Simulation summary

We ran hybrid DFT (HSE06) on B2SbAs [No. 115] and found that its density is 5.783 g/cm³, its mean distance to the nearest neighbour is 2.156 Å, its lattice constant a is 3.536 Å, its lattice constant c is 15.04 Å and its mean distance from the Sb site to its 4 nearest neighbours is 2.222 Å.
We ran DFT-PBEsol on Cs2MgGeS4 [I-42m] and found that its lowest optical phonon at the zone centre (negative if imaginary) is 39.32 cm⁻¹, its mean electronic relative permittivity is 4.403, its long-wavelength refractive index (mean over directions) is 2.098 and its birefringence (extraordinary less ordinary index) is 0.118.
When Mn2NiSn3 [No. 65] is calculated with hybrid DFT (HSE06) (remark: without LO-TO splitting), the highest zone-center phonon is 254 cm-1.
We ran DFT (LDA) on BiTaO4 [No. 141] and found that its hole mass (harmonic mean over directions) is 0.780 m_e.
We ran PET-OMat-S+D3(BJ) (machine-learned potential) on C2H6Zn [No. 14] (at 3 GPa) and found that its volume is 7.8 Å³/atom. When C2H6Zn (P21/c) at ambient pressure is measured, the volume is 10.61 Å³/atom (150 K, diffraction).
We ran rVV10 on alpha-KrF2 [No. 139] and found that its energy relative to the P42/mnm structure is -10.21 meV/atom.
We ran DFT-PBEsol on Sr4CrFeO6 [No. 12] (-0.8% [001] uniaxial strain) and found that its magnetic moment is 0.13 μB/atom.
When SrCu2SbF8 [No. 2] is calculated with DFT-PBEsol, the magnetic moment is 0.08 μB/atom.
We ran GW (G0W0@r²SCAN) on ordered Mg0.5Zn0.5Co2S4 [No. 216] (biaxially strained by -1% in the (111) plane) and found that its calculated smallest direct gap is 1.511 eV.
When ReFeGe [P63/mmc] is calculated with r²SCAN+SOC, the magnetic moment is 0.98 μB/atom.
We ran DFT-PBEsol on Zn2CdSe3 [No. 36] and found that its electron effective mass is 0.08 m_e.
We ran DFT (r2SCAN) on UCuAs2 [No. 129] (biaxially strained by +0.5% in the (001) plane) and found that its density of states within about 0.2 eV of the Fermi level is 0.685 states/eV per atom, its spin polarisation near the Fermi level is 79.47 %, its energy relative to the unstrained cell is 0.572 meV/atom and its mean in-plane stress, positive in tension is 0.904 GPa.
When TiRu2RhAl2 [No. 99] is calculated with DFT (r2SCAN), the density of states within about 0.2 eV of the Fermi level is 0.313 states/eV per atom.
When SbInF6 [No. 148] (biaxially strained by -0.75% in the (0001) plane) is calculated with DFT (r2SCAN), the energy relative to the unstrained cell is 0.425 meV/atom and the mean in-plane stress, positive in tension is -0.083 GPa.
When Na2SrSe2 [No. 164] is calculated with DFT (r2SCAN), the calculated smallest direct gap is 3.026 eV.
We ran hybrid DFT (HSE06) on Mn3Se4 [No. 176] (magnetic moments reversed on every other (0001) plane) and found that its largest spin moment on one atom is 4.236 μB.
When TiIr [P4/mmm] (+5.4% shear strain between [001] and [100]) is calculated with MACE-MPA-0 (machine-learned potential), the energy relative to the unstrained cell is 8.484 meV/atom and the shear stress is 3.440 GPa.
When AsBi [No. 12] is calculated with SevenNet-0 (machine-learned potential), the shear modulus (Hill average) is 12.65 GPa, the Young's modulus (Hill average) is 33.67 GPa, the Poisson's ratio (Hill average) is 0.331, the longitudinal speed of sound in a polycrystal is 2.470 km/s, the transverse speed of sound in a polycrystal is 1.242 km/s and the elastic Debye temperature is 135.3 K.
We ran DFT (r2SCAN) on La5YAs6 [C2/m] and found that its volume is 28.9 Å³/atom.
We ran DFT (LDA) on FeCoPCl [Pmm2] (on the lattice of FeCoPBr) and found that its calculated band gap is 0.00 eV.
When Cu2GeSe3 [No. 36] is calculated with hybrid DFT (HSE06), the lattice constant a is 11.80 Å, the lattice constant b is 6.843 Å, the lattice constant c is 6.505 Å, the density is 5.520 g/cm³, the mean distance to the nearest neighbour is 2.380 Å and the shortest distance from Cu to its first shell of neighbours is 2.420 Å. Experimentally, Cu2GeSe3 (Imm2) has a density of 5.65 g/cm³.
We ran MACE-MPA-0 (machine-learned potential) on Ni5Pt3 [No. 119] and found that its elastic constant C44 is 110.4 GPa, its Poisson's ratio (Hill average) is 0.329, its longitudinal speed of sound in a polycrystal is 4.829 km/s, its transverse speed of sound in a polycrystal is 2.440 km/s and its elastic Debye temperature is 347.6 K.
We ran hybrid DFT (HSE06) on CsHI2 [No. 140] and found that its calculated smallest direct gap is 4.856 eV and its hole mass (harmonic mean over directions) is 0.990 m_e.
When MnCo2Al [Pm-3m] is calculated with PET-OMat-S (machine-learned potential), the transverse speed of sound in a polycrystal is 3.625 km/s and the elastic Debye temperature is 531.9 K.
We ran DFT (LDA) on SrLiAs [No. 194] and found that its bulk modulus is 47 GPa.
We ran RS-DDH on Cs2InH4F [P4/mmm] and found that its onset of strong absorption (10 per μm) is 5.826 eV, its reflectance at 589 nm is 5.701 %, its refractive index at 589 nm is 1.627, its extinction coefficient at 589 nm is 0.000, its refractive index at 193 nm is 2.018 and its extinction coefficient at 193 nm is 0.260.
When Ag5Se2Cl [No. 12] ((001) in-plane biaxial strain of +2.4%, no out-of-plane cell relaxation) is calculated with hybrid DFT (HSE06), the calculated band gap is 1.54 eV.
When Pt2Si [Fm-3m] is calculated with DFT (LDA), the density of states within about 0.2 eV of the Fermi level is 0.578 states/eV per atom and the mean Fermi velocity is 5.034 10⁵ m/s.
When V6C3B [No. 146] is calculated with DFT (r2SCAN), the volume is 10.4 Å³/atom.
We ran rigid-ion Morse (force field) on Sr2GeO4 [No. 70] (+0.8% [100] uniaxial strain) and found that its volume is 16.7 Å³/atom.
We ran HSE06+D3 on AgAuCl4 [No. 12] (+1.5% [001] uniaxial strain) and found that its longest distance from Ag to its first shell of neighbours is 2.699 Å and its mean transverse strain is -0.433 %.
When K2PbMo2O8 [No. 166] is calculated with DFT-PBEsol (remark: doubtful), the electron effective mass is 1.47 m_e.